DFT results

| compound | space group | system | experiment | method | result |
|---|---|---|---|---|---|
| MnFe2Pt4Ni5 | #25 | uniaxial [100] strain of +1.5% | - | PET-OMat-S (machine-learned potential) | volume 12.9 Å³/atom |
| fcc Al | - | - | C44 = 28.2 GPa (fcc, 298 K) | vdW-DF-cx | elastic constant C44 37.17 GPa |
| In3GaO6 | R3 | +1% biaxial strain in the (0001) plane | - | PET-OMat-S+D3(BJ) (machine-learned potential) | volume 12.3 Å³/atom |
| B3P2As | #119 | +1% axial strain along [100] at fixed cross-section | - | r²SCAN | electron effective mass 0.32 m_e |
| rutile SnO2 | #136 | biaxial ε∥ = +1.2%, (001) plane | unstrained SnO2 (P42/mnm): volume = 11.92 Å³/atom (diffraction) | PET-OMat-S+D3(BJ) (machine-learned potential) | volume 12.6 Å³/atom |
| LiAg5Sn2 | Pm | - | - | LAK | density of states within about 0.2 eV of the Fermi level 0.238 states/eV per atom |
| SnPb3Se4 | #65 | biaxial ε∥ = +1.5%, (001) plane | - | GGA-PBE | volume 29.9 Å³/atom |
| Sn3GeSe8 | #10 | - | - | HSE06@PBE | calculated band gap 0.61 eV |
| TaNbP2O10 | #6 | - | - | r²SCAN | formation energy -2.33 eV/atom |
| CuInS2 | #160 | - | CuInS2 (I-42d): band gap = 1.53 eV (bulk) | r²SCAN | calculated smallest direct gap 0.546 eV |
| HfSiO4 | #65 | at p = 1.5 GPa | - | GGA-PBE | calculated smallest direct gap 1.949 eV |
| Mn2NiAgSb2 | #160 | - | - | RPBE | magnetic moment 1.48 μB/atom |
| TiNb3Ru4 | #65 | - | - | GGA-PBE | formation energy -0.35 eV/atom |
| BiSbSe3 | - | sheet, +2.25% biaxial strain in its plane | - | r2SCAN+D4 | hole mass (harmonic mean over directions) 0.924 m_e; energy relative to the unstrained cell 8.081 meV/atom; mean in-plane stress, positive in tension 1.989 N/m |
| Sr2HfTiO6 | #38 | biaxial ε∥ = +1.5%, (001) plane | - | GGA-PBEsol | energy relative to the unstrained cell 5.649 meV/atom; mean in-plane stress, positive in tension 4.551 GPa |
| MgZnO2 | P3m1 | +1.5% biaxial strain in the (0001) plane | - | rigid-ion Morse (force field) | energy relative to the unstrained cell 2.194 meV/atom; mean in-plane stress, positive in tension 1.811 GPa |